## CsBrF2 in P63/mmc
PBE0-1/3+SOC results
V/N: 32.0 Å³ per atom

## Ba2NiN2 in Fmmm
PBE0 results
V/N: 21.5 Å³ per atom

## BaMgAgBi in F-43m
TM results
V/N: 28.7 Å³ per atom

## CsRb2Na3P2 in R-3m
PBEsol results
remark: doubtful
hole eff. mass (directional harmonic avg.): 1.325 m_e

## ZnHfO3 in R3c
LDA results
remark: doubtful: it includes the strain energy of another functional's geometry
heat of formation: -3.00 eV atom⁻¹

## AlNi2In in P63/mmc
PBEsol results
bulk modulus K: 142 GPa

## BeH2 in I-42d
r2SCAN results
V/N: 8.1 Å³ per atom
expt.: BeH2 (Ibam): volume 8.09 Å³/atom (diffraction)

## titanium orthosilicate (TiSiO4) in F-43m, +1.5% biaxial strain in the (001) plane
PBE0 results
calculated lowest direct band-gap energy E_dir: 6.627 eV

## NbMn4Mg in F-43m
HSE06 results
heat of formation: 0.20 eV atom⁻¹

## Na2HfBr6 in C2/m
r2SCAN results
density: 4.138 g/cm3
⟨d_NN⟩: 2.685 angstrom
length of lattice vector a: 12.62 angstrom
b lattice parameter: 7.549 angstrom
lattice parameter c: 7.015 angstrom
β angle of the conventional unit cell: 122.2 degrees

## SnSe3 in P4/mmm
HSE06 results
V/N: 24.1 Å³ per atom

## CsY2TlTe4 in P-6m2
PBEsol results
remark: without LO-TO splitting
highest Γ-point phonon frequency: 189 cm^-1